[PBEsol] cubic WMnNiAl [F-43m, #216]: bulk modulus K = 242 GPa
[HSE12] LaYGaZn [F-43m], on the lattice of LaYGaAl: calculated Eg = 0.0 eV
[HISS] trigonal Mg2HgZnS4 [P3m1, #156]: calculated Eg = 2.6 eV
[PET-OMat-S (machine-learned potential)] tetragonal IrCuSn4 [P4/mmm, #123]: cell volume per atom = 22 Å³ per atom
[LDA] CsZnInF6 [P312] (remark: doubtful): reciprocal of the direction-averaged inverse hole effective mass = 5.268 mₑ
[r2SCAN] monoclinic ZrTi3Si4 [Cm, #8]: cell volume per atom = 16 Å³ per atom
[r2SCAN] monoclinic La2B2O4SeS [Cm, #8] (remark: doubtful): me* = 3.78 mₑ
[SevenNet-l3i5 (machine-learned potential)] CsTaF3 [Pm-3m]: cell volume per atom = 17 Å³ per atom
[r2SCAN] tetragonal gallium mononitride [P4_2/mnm, #136] (remark: without LO-TO splitting): top zone-centre optical mode = 750 cm-1; vs measured: GaN (F-43m): highest zone-centre phonon = 552 cm⁻¹
[HSE06] cubic CdRhNiPb [F-43m, #216]: cell volume per atom = 16 Å³ per atom
[HSE06] PdAuAgIn [I-4m2], -1.2% biaxial strain in the (100) plane: DOS within ~0.2 eV of EF = 0.295 states/eV per atom, mean Fermi speed = 12.35 10⁵ m/s, E_strained − E_unstrained = 1.484 meV per atom, ⟨σ∥⟩ (tension positive) = -1.226 GPa
[EV93] monoclinic K2CdThTe2S2 [P2/m, #10]: reciprocal of the direction-averaged inverse hole effective mass = 0.506 mₑ